Calculated properties

According to PET-OMAD-S (machine-learned potential), YSc4N5 in R-3m has a mean atomic volume of 11.8 Å³/atom. According to DFT (r2SCAN), PdSi (palladium monosilicide) in P63/mmc, #194 has a mean atomic volume of 15.6 Å³/atom. In the lab, PdSi (Pnma) shows a volume of 14.51 Å³/atom (diffraction). At the SCAN level, wurtzite zinc(II) sulfide (-1.5% biaxial strain in the (0001) plane) shows a mean atomic volume of 18.9 Å³/atom. In experiments on unstrained ZnS (P63mc), the volume is 19.81 Å³/atom (diffraction). At the DFT (PBE) level, La2MoN2O2 in P-6m2 shows a mean atomic volume of 15.4 Å³/atom. At the PET-OMat-S (machine-learned potential) level, Ta3GeS4O in P-6m2 shows a mean atomic volume of 19.2 Å³/atom. According to PET-OMAD-S (machine-learned potential), Hg2SSe in Cm has a mean atomic volume of 27.0 Å³/atom. At the DFT (PBEsol) level, HgMnSi in F-43m, #216 (remark: not the ground state) shows a mean atomic volume of 19.3 Å³/atom. According to Stillinger-Weber (force field), ordered Hg0.5Zn0.5Te in P-4m2, #115 (-4.5% uniaxial strain along [001]) has a mean atomic volume of 30.5 Å³/atom. At the SevenNet-l3i5 (machine-learned potential) level, ordered Au2Ge1.5Si1.5 in P-6m2, #187 shows a mean atomic volume of 19.7 Å³/atom. According to DFT (PBEsol), MgMnSeTe in Pmm2, #25 has a mean atomic volume of 27.7 Å³/atom. At the PW91+U level, Zn3NCl3 in Pm-3m, #221 shows a mean atomic volume of 16.0 Å³/atom. According to DFT (PBEsol), Cr3TlTe3 in P63/m, #176 has a mean atomic volume of 22.4 Å³/atom. According to PET-MAD-S 1.6 (machine-learned potential), In6P5As in Cm, #8 (+2% uniaxial strain along [001]) has a mean atomic volume of 26.4 Å³/atom. According to PET-OMAD-S (machine-learned potential), ZrTi6PtSi8 in Pm (at 7.5 GPa) has a mean atomic volume of 14.2 Å³/atom. At the DFT-LDA level, InGaAl2Se6 in Cm, #8 (+1.2% biaxial strain in the (001) plane) shows a mean atomic volume of 27.0 Å³/atom. At the PET-OMAD-S (machine-learned potential) level, Sr2TiZrO6 in P4/mmm, #123 shows a mean atomic volume of 13.0 Å³/atom. At the PET-MAD-S 1.6 (machine-learned potential) level, ordered Al0.75Ga0.25Bi in P-43m, #215 (+1% biaxial strain in the (001) plane) shows a mean atomic volume of 32.6 Å³/atom. According to PET-OMat-S (machine-learned potential), GaSc2BN4 in Pm, #6 has a mean atomic volume of 10.7 Å³/atom. At the DFT (r2SCAN) level, Li4NiHg2Sn in R3m, #160 (+0.8% uniaxial strain along [0001]) shows a mean atomic volume of 16.5 Å³/atom. At the MACE-MPA-0 (machine-learned potential) level, zinc aluminate spinel (-0.8% uniaxial strain along [001]) shows a mean atomic volume of 9.7 Å³/atom. Measurements on unstrained ZnAl2O4 (Fd-3m) find a volume of 9.46 Å³/atom (diffraction). According to PET-OMat-S (machine-learned potential), spinel Y2CdSe4 in Fd-3m has a mean atomic volume of 29.4 Å³/atom. At the DFT (r2SCAN) level, Ga3P2As in Imm2, #44 shows a mean atomic volume of 21.0 Å³/atom. According to DFT (PBEsol), β-tin Ge in I41/amd has a mean atomic volume of 18.4 Å³/atom. Experiment gives Ge (Fd-3m) a volume of 22.64 Å³/atom (298 K, diffraction). At the DFT (PBEsol) level, Cd3Hg3S5Se in P3m1, #156 (-1% biaxial strain in the (0001) plane) shows a mean atomic volume of 25.5 Å³/atom. At the rigid-ion Morse (force field) level, MgSiO3 (magnesium metasilicate) in R32, #155 (-2.4% uniaxial strain along [1-100]) shows a mean atomic volume of 9.0 Å³/atom. Measurements on unstrained MgSiO3 (Pbca) find a volume of 10.39 Å³/atom (diffraction). According to CHGNet 0.3.0 (machine-learned potential), TbH2 in Fm-3m (-0.75% biaxial strain in the (111) plane) (remark: not the ground state) has a mean atomic volume of 11.9 Å³/atom. As measured, unstrained TbH2 (Fm-3m) has a volume of 12.03 Å³/atom (diffraction). According to LAK, ordered PbS0.5Se0.5 in P4/mmm, #123 (+1% uniaxial strain along [001]) has a mean atomic volume of 29.9 Å³/atom. According to DFT (PBE), Ti3AlC2 (titanium aluminium carbide 312) in P63/mmc, #194 has a mean atomic volume of 12.7 Å³/atom. At the DFT (PBE) level, ordered Na0.25Li1.75O in R-3m, #166 shows a mean atomic volume of 13.0 Å³/atom. At the DFT (PBEsol) level, RuCoCu4Al6 in P2/m, #10 (at 3 GPa) shows a mean atomic volume of 13.2 Å³/atom. At the DFT (PBEsol) level, ordered Mo0.5W0.5N in P-6m2, #187 (+2% biaxial strain in the (0001) plane) shows a mean atomic volume of 10.3 Å³/atom. According to DFT (r2SCAN), Si2CGe in I-42d, #122 (+1.5% biaxial strain in the (100) plane) has a mean atomic volume of 15.2 Å³/atom.